We ran PBEsol on a two-dimensional structure of CdCl₂ and found that its ionisation energy is 7.90 eV.
We ran HSE06+D3 on As2S3 (P-1) (+0.5% uniaxial strain along [010]) and found that its maximum distance from S to its first-shell neighbors is 2.264 Å and its mean lateral strain ε_lat is -0.109 %.
When Sn2SeTe (P4/mmm) is calculated with r2SCAN, the E_form is -0.30 eV atom⁻¹.
When Au₃Cu₃Pt₂ (P2/m) (P2/m ordering, 67% unlike pairs) is calculated with PBEsol, the mean density of states in a window of roughly ±0.2 eV centred on EF is 0.351 states/eV per atom.
We ran r2SCAN on Co3Ir (Immm) and found that its mean density of states in a window of roughly ±0.2 eV centred on EF is 0.767 states/eV per atom, its mean Fermi velocity ⟨vF⟩ is 4.062 10⁵ m/s, its spin polarisation near the Fermi level is -61.02 % and its maximum atom-resolved spin moment is 2.095 μ_B.
We ran HSE06 on Mg₂PN₃ (Cmce) and found that its computed smallest direct gap is 4.600 eV.
When Nb₃TiCN₃ (P3m1) (under uniaxial strain of -3.6% in the [112̄0] direction, other dimensions fixed) is calculated with vdW-DF3-opt2, the mean density of states in a window of roughly ±0.2 eV centred on EF is 0.405 states/eV per atom.
We ran GFN1-xTB (tight binding) on ZrIr7 (Fm-3m) (+1% uniaxial strain along [110]) and found that its mean atomic volume is 16.5 Å³ per atom.
When beta-Si3N4 (P63/m) (-2.4% uniaxial strain along [0001], other dimensions held) is calculated with r2SCAN+rVV10, the computed smallest direct gap is 5.434 eV. As measured, unstrained Si3N4 (Fd-3m) has a band gap of 4.85 eV (powder, soft X-ray emission and absorption).
We ran MACE-MPA-0 (machine-learned potential) on Ge₆Se₅Te (C2/m) (remark: without LO-TO splitting) and found that its highest optical phonon frequency at Γ is 188 cm^-1.
When TaIrO4 (Pmn21) is calculated with PBEsol, the computed E_gap is 0.00 eV.
We ran PET-MAD-S 1.6 (machine-learned potential) on In2Ga4AlSb7 (R3m) and found that its min. optical phonon freq. at Γ (imag. as negative) is 22.48 cm^-1.
When MnZrO3 (R3c) is calculated with rigid-ion Morse (force field), the min. optical phonon freq. at Γ (imag. as negative) is 138.8 cm^-1.
We ran vdW-DF on MnCaBaO₄ (I4mm) and found that its maximum atom-resolved spin moment is 2.462 μ_B.
When C₂₀H₂₀S₂ (P1̄) is calculated with evGW0@r2SCAN, the computed E_gap is 4.80 eV.
When BiCs₂SbO₄ (C2) is calculated with MACE-MPA-0+D3(BJ) (machine-learned potential) (remark: doubtful: it relaxed to a cell whose proportions differ from the given one's by over 8%), the min. optical phonon freq. at Γ (imag. as negative) is 53.44 cm^-1.